First-principles data

[r2SCAN+rVV10] orthorhombic SnGaI2Cl [No. 63]: calculated minimum vertical gap between the valence and conduction bands = 2.10 eV, bandgap calculated with spin–orbit coupling (SOC) = 1.81 eV
[DFT-HSE06] C2H8N10O2 [P21/c]: calculated minimum vertical gap between the valence and conduction bands = 4.58 eV, bandgap calculated with spin–orbit coupling (SOC) = 4.29 eV
[GW (G0W0 from r2SCAN)] trigonal CaAs2O6 [No. 162]: calculated minimum vertical gap between the valence and conduction bands = 6.98 eV, Z_VBM = 0.79, quasi-particle pole strength at the conduction band bottom = 0.84, bandgap calculated with spin–orbit coupling (SOC) = 6.66 eV, calculated minimum direct band gap with spin-orbit coupling = 6.98 eV
[DFT-HSE06] triclinic C12H16O6 [No. 2]: calculated minimum vertical gap between the valence and conduction bands = 6.64 eV, bandgap calculated with spin–orbit coupling (SOC) = 6.65 eV
[DFT-HSE06] triclinic C10H8BrNO2 [No. 2]: calculated minimum vertical gap between the valence and conduction bands = 3.78 eV, bandgap calculated with spin–orbit coupling (SOC) = 3.78 eV
[DFT-HSE06] orthorhombic GaSr2SbSe5 [No. 36]: calculated minimum vertical gap between the valence and conduction bands = 1.81 eV, bandgap calculated with spin–orbit coupling (SOC) = 1.31 eV, calculated minimum direct band gap with spin-orbit coupling = 1.77 eV
[DFT-HSE06] rhombohedral HgTl3Rb3F8 [No. 166]: calculated minimum vertical gap between the valence and conduction bands = 4.14 eV, bandgap calculated with spin–orbit coupling (SOC) = 4.06 eV, calculated minimum direct band gap with spin-orbit coupling = 4.09 eV
[DFT-HSE06] monoclinic TaNa5O5 [No. 15]: calculated minimum vertical gap between the valence and conduction bands = 4.12 eV, bandgap calculated with spin–orbit coupling (SOC) = 4.12 eV, calculated minimum direct band gap with spin-orbit coupling = 4.12 eV
[GW (G0W0 from r2SCAN)] monoclinic BiYO4 [No. 13]: calculated minimum vertical gap between the valence and conduction bands = 2.33 eV, Z_VBM = 0.71, quasi-particle pole strength at the conduction band bottom = 0.77, bandgap calculated with spin–orbit coupling (SOC) = 2.30 eV, calculated minimum direct band gap with spin-orbit coupling = 2.36 eV
[DFT-HSE06] monoclinic BiAcAs2 [No. 6]: calculated minimum vertical gap between the valence and conduction bands = 0.62 eV, bandgap calculated with spin–orbit coupling (SOC) = 0.00 eV
[DFT-HSE06] tetragonal HfSrBaO4 [No. 107]: calculated minimum vertical gap between the valence and conduction bands = 5.33 eV, bandgap calculated with spin–orbit coupling (SOC) = 5.20 eV, calculated minimum direct band gap with spin-orbit coupling = 5.27 eV
[DFT-HSE06] SrBiCr2O6 [P1]: calculated minimum vertical gap between the valence and conduction bands = 1.80 eV, bandgap calculated with spin–orbit coupling (SOC) = 1.66 eV
[DFT-HSE06] orthorhombic AlLaBaO4 [No. 19]: calculated minimum vertical gap between the valence and conduction bands = 6.07 eV, bandgap calculated with spin–orbit coupling (SOC) = 6.06 eV
[DFT-HSE06] triclinic C30H14CuF8O4 [No. 2]: calculated minimum vertical gap between the valence and conduction bands = 3.77 eV
[DFT-HSE06] Tl3NdY2Se6 [C2/m] (remark: 4f levels left out): calculated minimum vertical gap between the valence and conduction bands = 2.21 eV, bandgap calculated with spin–orbit coupling (SOC) = 1.70 eV, calculated minimum direct band gap with spin-orbit coupling = 2.04 eV
[DFT-HSE06] tetragonal Zn2SeS [No. 115]: calculated minimum vertical gap between the valence and conduction bands = 2.76 eV, bandgap calculated with spin–orbit coupling (SOC) = 2.67 eV
[DFT-HSE06] cubic perovskite lanthanum gallium oxide: calculated minimum vertical gap between the valence and conduction bands = 4.99 eV, bandgap calculated with spin–orbit coupling (SOC) = 4.72 eV [experiment: LaGaO3 (Pnma): band gap = 4.4 eV; LaGaO3 (orthorhombic perovskite, Pnma): band gap = 4.4 eV]
[DFT-HSE06] monoclinic C12H24HgI2O6 [No. 12]: calculated minimum vertical gap between the valence and conduction bands = 4.23 eV, bandgap calculated with spin–orbit coupling (SOC) = 3.96 eV, calculated minimum direct band gap with spin-orbit coupling = 4.02 eV
[DFT-HSE06] orthorhombic Cu2SiSe3 [No. 36]: calculated minimum vertical gap between the valence and conduction bands = 1.75 eV, bandgap calculated with spin–orbit coupling (SOC) = 1.69 eV
[DFT-HSE06] monoclinic Tl2Rb2GeO4 [No. 11]: calculated minimum vertical gap between the valence and conduction bands = 2.47 eV, bandgap calculated with spin–orbit coupling (SOC) = 2.38 eV, calculated minimum direct band gap with spin-orbit coupling = 2.41 eV
[DFT-HSE06] triclinic C32H30Ag2N4O8 [No. 2]: calculated minimum vertical gap between the valence and conduction bands = 2.78 eV, bandgap calculated with spin–orbit coupling (SOC) = 2.73 eV
[DFT-HSE06] orthorhombic ThIn2BaCl8 [No. 47]: calculated minimum vertical gap between the valence and conduction bands = 3.57 eV, bandgap calculated with spin–orbit coupling (SOC) = 3.56 eV, calculated minimum direct band gap with spin-orbit coupling = 3.56 eV
[DFT-HSE06] triclinic NaCsSiS3 [No. 2]: calculated minimum vertical gap between the valence and conduction bands = 4.33 eV, bandgap calculated with spin–orbit coupling (SOC) = 4.21 eV
[DFT-HSE06] orthorhombic PuY2TlO8 [No. 65]: calculated minimum vertical gap between the valence and conduction bands = 2.87 eV